crystal; symmetry; observed; method; result
Au8Sc; I4/mmm, tetragonal; -; the RPA on formation and cohesion (on r2SCAN's orbitals); "E_coh (RPA) 3.59 eV atom⁻¹; RPA formation energy -0.236 eV atom⁻¹"
In3CuSr2; Cm, monoclinic; -; the RPA on formation and cohesion (on r2SCAN's orbitals); E_coh (RPA) 2.67 eV atom⁻¹
Ti6CN2; P42/mnm, tetragonal; -; the RPA on formation and cohesion (on r2SCAN's orbitals); E_coh (RPA) 6.03 eV atom⁻¹
Ti3SiN; Cmcm; -; the RPA on formation and cohesion (on r2SCAN's orbitals); E_coh (RPA) 5.78 eV atom⁻¹
Si2Se; Cmcm, orthorhombic; -; the RPA on formation and cohesion (on r2SCAN's orbitals); "E_coh (RPA) 3.97 eV atom⁻¹; RPA formation energy -0.21 eV atom⁻¹"
Ba4N2HBr; R-3m, rhombohedral; -; the RPA on formation and cohesion (on r2SCAN's orbitals); "E_coh (RPA) 3.54 eV atom⁻¹; RPA formation energy -1.01 eV atom⁻¹"
Sc2Pt6B; R-3m; -; the RPA on formation and cohesion (on r2SCAN's orbitals); "E_coh (RPA) 6.19 eV atom⁻¹; RPA formation energy -0.97 eV atom⁻¹"
AlHf4C3; P63/mmc, hexagonal; -; the RPA on formation and cohesion (on r2SCAN's orbitals); "E_coh (RPA) 7.16 eV atom⁻¹; RPA formation energy -0.92 eV atom⁻¹"
Be3N2; P63/mmc, hexagonal; formation enthalpy = -136.5 kcal/mol, or -1.184 eV/atom (β, hexagonal, 298 K); the RPA on formation and cohesion (on r2SCAN's orbitals); "E_coh (RPA) 5.02 eV atom⁻¹; RPA formation energy -1.19 eV atom⁻¹"
cubic BaF2; Fm-3m, cubic; cohesive energy = 367.4 kcal/mol, formation enthalpy = -1207.1 kJ/mol (298 K); the RPA on formation and cohesion (on r2SCAN's orbitals); "E_coh (RPA) 5.21 eV atom⁻¹; RPA formation energy -4.13 eV atom⁻¹"
CoCaC2; Amm2, orthorhombic; -; the RPA on formation and cohesion (on r2SCAN's orbitals); E_coh (RPA) 5.07 eV atom⁻¹
BaSe3; P-421m; -; the RPA on formation and cohesion (on r2SCAN's orbitals); "E_coh (RPA) 3.49 eV atom⁻¹; RPA formation energy -1.264 eV atom⁻¹"
Ba2(CN2)Cl2; C2/m; -; the RPA on formation and cohesion (on r2SCAN's orbitals); "E_coh (RPA) 4.99 eV atom⁻¹; RPA formation energy -1.76 eV atom⁻¹"
Ru3Si; P4/mmm, tetragonal; -; the RPA on formation and cohesion (on r2SCAN's orbitals); "E_coh (RPA) 6.26 eV atom⁻¹; RPA formation energy -0.21 eV atom⁻¹"
C15b Cu5Zr; -; -; the RPA on formation and cohesion (on r2SCAN's orbitals); E_coh (RPA) 3.83 eV atom⁻¹
Sb; I-43m, cubic; "Sb (R-3m): cohesive energy = 60.8 kcal/mol (heat of atomization); Sb (amorphous, IV explosive): formation enthalpy = 2.54 kcal/mol (298 K)"; the RPA on formation and cohesion (on r2SCAN's orbitals); "E_coh (RPA) 2.43 eV atom⁻¹; RPA formation energy 0.30 eV atom⁻¹"
CaSO4; Pnma, orthorhombic; CaSO4 (Cmcm): cohesive energy = 4.9883 eV per atom (298.15 K, enthalpy of atomisation at 298 K), formation enthalpy = -1435 kJ/mol (298 K); the RPA on formation and cohesion (on r2SCAN's orbitals); "E_coh (RPA) 4.69 eV atom⁻¹; RPA formation energy -2.33 eV atom⁻¹"
pyrite-type Bi2Pt; Pa-3, cubic; -; the RPA on formation and cohesion (on r2SCAN's orbitals); "E_coh (RPA) 3.82 eV atom⁻¹; RPA formation energy -0.277 eV atom⁻¹"
MgRh6Ge3P; P-6m2; -; the RPA on formation and cohesion (on r2SCAN's orbitals); "E_coh (RPA) 5.16 eV atom⁻¹; RPA formation energy -0.60 eV atom⁻¹"
In2Nb3ZrC2; P3m1, trigonal; -; the RPA on formation and cohesion (on r2SCAN's orbitals); E_coh (RPA) 6.35 eV atom⁻¹
CaBa2B6O12; R-3, rhombohedral; -; the RPA on formation and cohesion (on r2SCAN's orbitals); "E_coh (RPA) 6.20 eV atom⁻¹; RPA formation energy -2.96 eV atom⁻¹"
BiRaO2Br; Cmcm, orthorhombic; -; the RPA on formation and cohesion (on r2SCAN's orbitals); "E_coh (RPA) 4.10 eV atom⁻¹; RPA formation energy -2.102 eV atom⁻¹"
SnF4; I4/mmm, tetragonal; cohesive energy = 3.69 eV per atom (heats of formation); the RPA on formation and cohesion (on r2SCAN's orbitals); E_coh (RPA) 3.77 eV atom⁻¹
Al2SrAs2O7; R32, rhombohedral; -; the RPA on formation and cohesion (on r2SCAN's orbitals); E_coh (RPA) 5.17 eV atom⁻¹
ScTlS2; P63/mmc, hexagonal; -; the RPA on formation and cohesion (on r2SCAN's orbitals); "E_coh (RPA) 4.50 eV atom⁻¹; RPA formation energy -1.59 eV atom⁻¹"
AlMnY; Imma, orthorhombic; -; the RPA on formation and cohesion (on r2SCAN's orbitals); E_coh (RPA) 3.69 eV atom⁻¹
Mg6SeS5; C2/m; -; the RPA on formation and cohesion (on r2SCAN's orbitals); "E_coh (RPA) 3.73 eV atom⁻¹; RPA formation energy -1.71 eV atom⁻¹"
α-AlO2H; -; formation enthalpy = -999.4 kJ/mol (diaspore, 298.15 K); the RPA on formation and cohesion (on r2SCAN's orbitals); "E_coh (RPA) 5.16 eV atom⁻¹; RPA formation energy -2.55 eV atom⁻¹"
Y2Hf2N3; C2/m; -; the RPA on formation and cohesion (on r2SCAN's orbitals); "E_coh (RPA) 6.66 eV atom⁻¹; RPA formation energy -1.58 eV atom⁻¹"
Sc3Ge2S; Immm, orthorhombic; -; the RPA on formation and cohesion (on r2SCAN's orbitals); "E_coh (RPA) 4.88 eV atom⁻¹; RPA formation energy -1.16 eV atom⁻¹"
delta-InNi; -; InNi (P6/mmm): formation enthalpy = -47.35 kJ/mol (298.15 K, experimental value quoted from Schmid); the RPA on formation and cohesion (on r2SCAN's orbitals); "E_coh (RPA) 3.52 eV atom⁻¹; RPA formation energy -0.15 eV atom⁻¹"
RuTiAs; Ima2, orthorhombic; -; the RPA on formation and cohesion (on r2SCAN's orbitals); E_coh (RPA) 5.42 eV atom⁻¹